Q: What does LDA give for Sr2Ca2Sb2Te [I4/mmm]?
A: The volume is 36 Å³/atom.

Task: estimate the r²SCAN result for Nb4Ru5Pt [C2/m].
Answer: density of states within about 0.2 eV of the Fermi level 0.583 states/eV per atom, shear modulus (Hill average) 98.97 GPa, Young's modulus (Hill average) 262.9 GPa, Poisson's ratio (Hill average) 0.328, longitudinal speed of sound in a polycrystal 5.810 km/s and transverse speed of sound in a polycrystal 2.938 km/s

Task: estimate the r2SCAN+rVV10 result for ZrMo3Se2Te6 [P3m1].
Answer: volume 26 Å³/atom

Q: What does r²SCAN give for Ti3Co7 [C2/m]?
A: The lattice constant a is 13.06 Å, the lattice constant b is 3.603 Å, the lattice constant c is 5.014 Å, the density is 8.062 g/cm³, the mean distance to the nearest neighbour is 2.444 Å and the β of the conventional cell is 103.8 °.

Q: What does AM05 give for CrPd6Zn [P4/mmm] (spin-parallel state)?
A: The magnetic moment is 0.2 μB/atom.

Q: What does SCAN+rVV10 give for BaLaFeTaO6 [I-4]?
A: The volume is 13 Å³/atom.

Q: What does r²SCAN give for Pb2MgS3 [Amm2]?
A: The hole mass (harmonic mean over directions) is 0.269 m_e.

Q: What does PBEsol give for ilmenite-type cadmium metastannate?
A: The volume is 13 Å³/atom.

Q: What does SCAN+rVV10 give for HfTi3CrC5 [R3m] (biaxially strained by -1.5% in the (0001) plane)?
A: The volume is 10 Å³/atom.

Task: estimate the r²SCAN result for LaNa2BiS4 [P-1] (under uniaxial strain of -3% in the [001] direction).
Answer: lattice constant a 8.232 Å, lattice constant b 8.279 Å, lattice constant c 8.900 Å, density 4.480 g/cm³, mean distance to the nearest neighbour 2.829 Å and shortest distance from Na to its first shell of neighbours 2.814 Å

Task: estimate the r2SCAN+SOC result for Rh4Zn3Sn [I4/mmm].
Answer: volume 14 Å³/atom

Task: estimate the HSE06 result for Ba2YFe3O8 [P4/mmm] ((100)-plane biaxial strain: -2.25%, cell clamped out of plane).
Answer: magnetic moment 1.1 μB/atom

Task: estimate the rSCAN result for NaLiRaSnSe4 [I-4].
Answer: volume 29 Å³/atom

Q: What does HSE06 give for lead metastannate [R-3] (+4.5% strain along [1-100], no Poisson relaxation)?
A: The computed band gap is 4.0 eV.
Experiment gives unstrained PbSnO3 (Fd-3m) a band gap of 2.8 eV (powder, UV-vis diffuse reflectance).

Task: estimate the N12 result for LiVPtZn [F-43m].
Answer: bulk modulus 149 GPa

Task: estimate the HSE06 result for KZnP [P-6m2].
Answer: bulk modulus 39 GPa

Task: estimate the LC-ωPBE result for calcium ferrite-type CaAl2O4 [Pnma] (at 8 GPa).
Answer: computed smallest direct gap 12.68 eV

Q: What does r²SCAN give for nickel titanate [R32] (R32 configuration, 75% heteroatomic pairs)?
A: The volume is 10 Å³/atom.
Measurements on NiTiO3 (R-3) find a volume of 10.11 Å³/atom (diffraction).

Q: What does PBEsol give for Sr3TiPbO7 [I4mm]?
A: The hole mass (harmonic mean over directions) is 0.591 m_e.

Q: What does HSE06 give for Mn3Co4Sn2 [P-3m1] (remark: doubtful)?
A: The volume is 15 Å³/atom.

Q: What does SevenNet-l3i5+D3(BJ) (machine-learned potential) give for Zn2In3AlO8 [R-3m]?
A: The formation energy is -1.8 eV/atom.

Task: estimate the MS1 result for C6H12As2O8 [P-1].
Answer: computed smallest direct gap 2.703 eV

Task: estimate the PBEsol result for W2Pt3 [P3m1] (under 12 GPa pressure).
Answer: volume 15 Å³/atom

Q: What does rev-vdW-DF2 give for hexagonal Ge2Bi2Te5 [P-3m1] (biaxially strained by -0.8% in the (0001) plane)?
A: The hole mass (harmonic mean over directions) is 0.090 m_e, the energy relative to the unstrained cell is 0.953 meV/atom and the mean in-plane stress, positive in tension is -0.589 GPa.

Q: What does PBEsol give for Ti4AuZn3 [P4/mmm]?
A: The formation energy is -0.3 eV/atom.

Q: What does HSE06+D3 give for AgNCO [Cmcm] (at 8 GPa)?
A: The computed band gap is 2.8 eV.
Experimentally, AgNCO (Cmcm) at ambient pressure has an optical gap of 4.0 eV (optical).

Task: estimate the MS0 result for Co3Ir2Si5 [C2/m] (remark: doubtful: it includes the strain energy of another functional's geometry).
Answer: formation energy -0.3 eV/atom

Task: estimate the rVV10 result for Hf3Fe4In [R-3m].
Answer: density of states within about 0.2 eV of the Fermi level 1.135 states/eV per atom

Task: estimate the r2SCAN+rVV10 result for Sn2BiNbO6 [R3] (+4.5% strain along [11-20], no Poisson relaxation).
Answer: hole mass (harmonic mean over directions) 0.658 m_e, energy relative to the unstrained cell 14.69 meV/atom and uniaxial stress, positive in tension 6.162 GPa

Task: estimate the r²SCAN result for Tl3SO3F3 [R3].
Answer: formation energy -1.5 eV/atom

Task: estimate the MACE-MPA-0 (machine-learned potential) result for TaPt3 [Fm-3m] (remark: without LO-TO splitting).
Answer: highest zone-center phonon 122 cm-1

Task: estimate the PBEsol result for Lu2AlNbO7 [Cm] (remark: doubtful).
Answer: hole mass (harmonic mean over directions) 3.138 m_e